Calculated properties

At the HSE06 level, tetragonal PbCoZrLi (P4_222, tetragonal) shows a magnetic moment of 0.36 μB per atom.

At the LDA level, tetragonal Al3PtFe2 (P4/mmm, tetragonal) (under uniaxial strain of +1% in the [100] direction) shows a magnetic moment of 0.08 μB per atom.

According to BEEF-vdW, Ba3NiNb2O9 (P-3m1) (-2.25% uniaxial strain along [11-20]) has a magnetic moment of 0.13 μB per atom. Experimentally, unstrained Ba3NiNb2O9 (P-3m1) has a saturation moment per atom of 0.1467 μB (polycrystal, in a saturating field, 1.4 K, high-field DC magnetization).

At the r2SCAN+SOC level, rhombohedral Fe2WV2 (R-3m, rhombohedral) (remark: doubtful) shows a magnetic moment of 0.58 μB per atom.

According to HSE06, triclinic RhSc2Lu4O12 (P1, triclinic) has a magnetic moment of 0.16 μB per atom.

At the r2SCAN level, hexagonal CuNi6Ge (P-6m2, hexagonal) (under uniaxial strain of +3% in the [1-100] direction) shows a magnetic moment of 0.30 μB per atom.

At the PBEsol level, orthorhombic In3Fe3Mn2 (Pmmm, orthorhombic) (remark: doubtful: it relaxed to a cell whose proportions differ from the given one's by over 8%) shows a magnetic moment of 1.48 μB per atom.

At the r2SCAN level, hexagonal FeTe (P6_3/mmc, hexagonal) shows a magnetic moment of 1.40 μB per atom.

At the r2SCAN level, tetragonal RhRb5SO2 (P4/mmm, tetragonal) shows a magnetic moment of 0.22 μB per atom.

At the LDA+U level, U3ReO12 (Im-3m) shows a magnetic moment of 0.06 μB per atom.

At the mBEEF level, tetragonal CoRuSi (P4/nmm, tetragonal) shows a magnetic moment of 0.34 μB per atom.

According to TPSS, Fe3Pd3Co2 (Pmmm) has a magnetic moment of 1.61 μB per atom.

At the PBEsol level, rhombohedral Cr2Ba3O8 (R-3m, rhombohedral) ((10-10) biaxial strain, ε = +1.5%) shows a magnetic moment of 0.15 μB per atom.

At the r2SCAN+rVV10 level, tetragonal GaMn6Ge (P4/mmm, tetragonal) shows a magnetic moment of 0.42 μB per atom.

At the BEEF-vdW level, orthorhombic Al3Ni3Co2 (Amm2, orthorhombic) shows a magnetic moment of 0.16 μB per atom.

According to r2SCAN, rhombohedral FeCaSb2O6 (R3, rhombohedral) has a magnetic moment of 0.40 μB per atom.